Computed values

When Cu$_3$Si (#221) is calculated with HSE03, the calculated band gap is 0.00 eV.
We ran HSEsol+SOC on GeSi (#51) and found that its calculated band gap is 0.89 eV. As measured, Si0.5Ge0.5 (alloy, amorphous) has an optical gap of 1.45 eV (film, hydrogenated a-Si,Ge:H, about 50 at.% Ge, glow discharge, Tauc plot).
When a sheet of rhombohedral CrCl3 (R-3) (2 layers) is calculated with DFT-HSE06, the calculated band gap is 3.93 eV. Measurements on CrCl3 (2D monolayer of edge-sharing CrCl6 octahedra, R-3) find a band gap of 2.68 eV (monolayer, film, 4.3 K, scanning tunnelling spectroscopy).
We ran DFT-PBEsol on a slab cut parallel to the (10$\bar{1}$0) plane of MgRh$_2$ (about 13 Å thick) and found that its calculated band gap is 0.00 eV.
When the (1 1 1) surface plane of Ga$_2$Mg$_6$N (#225) (14.9 Å film) is calculated with DFT-HSE06, the calculated band gap is 0.00 eV.
When the (0 0 1) surface plane of GaMg$_8$ (#139) (8.8 Å film) is calculated with DFT-PBEsol, the calculated band gap is 0.00 eV.
When the (11-20) surface of MgCd2Se2Te (P3m1) (6.6 Å film) is calculated with DFT-HSE06, the calculated band gap is 2.59 eV.
We ran HISS on the (1 1 0) surface plane of MnMoSc$_2$ (#99) (4.3 Å film) and found that its calculated band gap is 0.00 eV.
We ran DFT-r2SCAN on NbO$_2$ (#14) and found that its calculated band gap is 0.42 eV. Experimentally, NbO2 (I41/a) has a band gap of 0.88 eV.
We ran DFT-HSE06 on the (11$\bar{2}$0) surface plane of MgPb$_3$S$_4$ (#166) (6.1 Å film) and found that its calculated band gap is 0.89 eV.
When the (1 0 0) surface plane of Ca$_2$HfO$_4$ (#55) (5.7 Å film) is calculated with DFT-PBEsol, the calculated band gap is 2.00 eV.
When the (1 1 0) surface plane of MoTa (#99) (6.8 Å film) is calculated with DFT-PBEsol, the calculated band gap is 0.00 eV.
We ran r2SCAN+SOC on Ag$_4$Ge$_2$La$_3$Sn$_2$ (#12) and found that its calculated band gap is 0.00 eV.
We ran MS0 on the (1 0 0) surface plane of Ga$_2$In$_3$Sn$_2$ (#12) (15.3 Å film) and found that its calculated band gap is 0.00 eV.
We ran DFT-HSE06 on the (11$\bar{2}$0) surface plane of AsBaHMg (#156) (6.8 Å film) and found that its calculated band gap is 2.28 eV.
We ran DFT (LDA) on an ultrathin sheet of GeTe (#166) (2 layers) (remark: doubtful: the gap is so narrow that the bands may be crossed or inverted) and found that its calculated band gap is 0.14 eV. As measured, bulk GeTe (R3m) has an optical gap of 0.8 eV (crystalline, approximate absorption edge, probably Burstein-shifted above the true gap).
When IrNi$_2$PdSi$_2$ (#99) is calculated with PBEsol+SOC, the calculated band gap is 0.00 eV.
When a slab cut parallel to the (110) plane of AlGaPtSc (about 12 Å thick (on the ordered crystal's own axes)) is calculated with DFT-r2SCAN, the calculated band gap is 0.00 eV.
We ran DFT-HSE06 on the (001) surface of FeCoNi3 (Cmcm) (5.2 Å film) and found that its calculated band gap is 0.00 eV.
We ran DFT-HSE06 on the (11$\bar{2}$0) surface plane of P$_2$SrZn$_2$ (#164) (8.1 Å film) and found that its calculated band gap is 1.92 eV. Measurements on bulk P2SrZn2 (P-3m1) find a band gap of 1.7 eV (powder, diffuse reflectance).
When the (1 0 1) surface plane of PtRh$_4$Ta$_5$ (#123) (11.2 Å film) is calculated with DFT-r2SCAN, the calculated band gap is 0.00 eV.
When In2GaAlO6 (P1) is calculated with DFT-HSE06, the calculated band gap is 3.01 eV.
When BaAu3Si (I4mm) is calculated with DFT-HSE06, the calculated band gap is 0.00 eV.
When the (0 1 0) surface plane of La$_4$N$_2$SSe$_2$ (#12) (6.0 Å film) is calculated with DFT-HSE06, the calculated band gap is 0.60 eV.
When wurtzite ZnTe (P63mc) is calculated with DFT-HSE06, the calculated band gap is 2.17 eV. Experimentally, ZnTe (P63mc) has a band gap of 2.3 eV (nanostructure, micro-photoluminescence of single nanowires at room temperature).
When Cu$_5$Ni (#164) is calculated with DFT-r2SCAN, the calculated band gap is 0.00 eV.
We ran DFT-HSE06 on the (1 1 0) surface plane of AuCu$_4$ (#87) (16.5 Å film) and found that its calculated band gap is 0.00 eV.
When BaMgCu2 (R-3m) is calculated with TM, the calculated band gap is 0.00 eV.
When ScInAl (P-6m2) is calculated with N12-SX, the calculated band gap is 0.00 eV.
We ran PBEsol+DMFT on MoSeTe$_3$V (#12) and found that its calculated band gap is 0.00 eV.
We ran DFT-PBEsol on HfIr$_4$Sb$_4$Zr$_3$ (#111) and found that its calculated band gap is 0.00 eV.
When the (1 0 0) surface plane of Cs$_2$H$_4$Ni (#139) (12.2 Å film) is calculated with DFT-PBEsol, the calculated band gap is 1.22 eV.